Simulation summary

Formula & Space group & Case & Theory & Remark & Result & experimental value \\
\hline
Zn3CdSe4 & P-43m & - & DFT (r2SCAN) & - & mean lattice thermal conductivity at 300 K 8.277 W/(m K); mean lattice thermal conductivity at 300 K with a single isotope of each element 8.522 W/(m K) & - \\
Mg$_2$BeN$_2$ & No. 139 & - & PET-MAD-S 1.6 (machine-learned potential) & - & mean lattice thermal conductivity at 300 K 19.51 W/(m K); lattice thermal conductivity across the c axis at 300 K 21.35 W/(m K); lattice thermal conductivity along the c axis at 300 K 15.82 W/(m K); mean lattice thermal conductivity at 300 K with a single isotope of each element 20.64 W/(m K) & - \\
zinc blende Si$_{0.5}$Ge$_{0.5}$ & - & +2.4% (111) biaxial strain & PET-OMAD-S (machine-learned potential) & - & mean lattice thermal conductivity at 300 K 86.85 W/(m K); lattice thermal conductivity across the c axis at 300 K 84.22 W/(m K); lattice thermal conductivity along the c axis at 300 K 92.10 W/(m K); mean lattice thermal conductivity at 300 K with a single isotope of each element 118.4 W/(m K) & - \\
beta-cristobalite SiO$_2$ & No. 122 & -2% uniaxial deformation along [110] & DFT (r2SCAN) & doubtful: two programs disagree under PBEsol & mean lattice thermal conductivity at 300 K 14.25 W/(m K); lattice thermal conductivity along the c axis at 300 K 13.34 W/(m K); mean lattice thermal conductivity at 300 K with a single isotope of each element 14.28 W/(m K) & unstrained SiO2 (amorphous, fused quartz): thermal conductivity = 1.38 W/(m K) (300 K); unstrained SiO2 (α-quartz, P3121): thermal conductivity = 8.8 W/(m K) (single crystal, along c, 350 K) \\
Sc2InN3 & Cmcm & - & PET-OMat-S (machine-learned potential) & - & mean lattice thermal conductivity at 300 K 11.22 W/(m K); mean lattice thermal conductivity at 300 K with a single isotope of each element 11.23 W/(m K) & - \\
ordered Cd$_{0.5}$Hg$_{0.5}$S & No. 115 & periodic 1/1 multilayer & DFT (r2SCAN) & - & mean lattice thermal conductivity at 300 K 1.639 W/(m K); lattice thermal conductivity across the c axis at 300 K 1.850 W/(m K); lattice thermal conductivity along the c axis at 300 K 1.216 W/(m K); mean lattice thermal conductivity at 300 K with a single isotope of each element 1.657 W/(m K) & - \\
ferroelectric LiNbO$_3$ & No. 161 & - & PET-OMat-S+D3(BJ) (machine-learned potential) & - & mean lattice thermal conductivity at 300 K 4.683 W/(m K); lattice thermal conductivity across the c axis at 300 K 4.296 W/(m K); lattice thermal conductivity along the c axis at 300 K 5.458 W/(m K); mean lattice thermal conductivity at 300 K with a single isotope of each element 4.694 W/(m K) & thermal conductivity = 4.6 W/(m K), thermal conductivity = 4.5 W/(m K) (single crystal, in the basal plane, 300 K), thermal conductivity = 4.4 W/(m K) (single crystal, along c, 300 K) \\
TiGeO$_4$ & No. 119 & +2% (001) biaxial strain & DFT-PBEsol & doubtful: two programs disagree under PBEsol & mean lattice thermal conductivity at 300 K 16.77 W/(m K); lattice thermal conductivity across the c axis at 300 K 17.87 W/(m K); lattice thermal conductivity along the c axis at 300 K 14.58 W/(m K); mean lattice thermal conductivity at 300 K with a single isotope of each element 17.00 W/(m K) & - \\
MgZn$_2$SSe$_2$ & No. 44 & - & PET-OMat-S+D3(BJ) (machine-learned potential) & - & mean lattice thermal conductivity at 300 K 11.09 W/(m K); mean lattice thermal conductivity at 300 K with a single isotope of each element 11.54 W/(m K) & - \\
Mg2CdZn2O5 & R-3m & +0.75% uniaxial strain along [1-100] & DFT-PBEsol & doubtful: the result may have an error that comes from the set-up or the analysis & mean lattice thermal conductivity at 300 K 5.587 W/(m K); lattice thermal conductivity across the c axis at 300 K 6.308 W/(m K); lattice thermal conductivity along the c axis at 300 K 4.144 W/(m K); mean lattice thermal conductivity at 300 K with a single isotope of each element 5.669 W/(m K) & - \\
CdZn$_5$Se$_6$ & No. 156 & - & PET-OMat-S+D3(BJ) (machine-learned potential) & - & mean lattice thermal conductivity at 300 K 5.233 W/(m K); lattice thermal conductivity across the c axis at 300 K 5.915 W/(m K); lattice thermal conductivity along the c axis at 300 K 3.870 W/(m K); mean lattice thermal conductivity at 300 K with a single isotope of each element 5.389 W/(m K) & CdZn5Se6 (alloy, F-43m): thermal conductivity = 3.946 W/(m K) (295 K, photopyroelectric diffusivity and effusivity) \\
GaAl$_5$P$_6$ & No. 115 & pressure: 4 GPa & PET-OMat-S (machine-learned potential) & - & mean lattice thermal conductivity at 300 K 44.73 W/(m K); lattice thermal conductivity across the c axis at 300 K 49.60 W/(m K); lattice thermal conductivity along the c axis at 300 K 34.99 W/(m K); mean lattice thermal conductivity at 300 K with a single isotope of each element 45.37 W/(m K) & - \\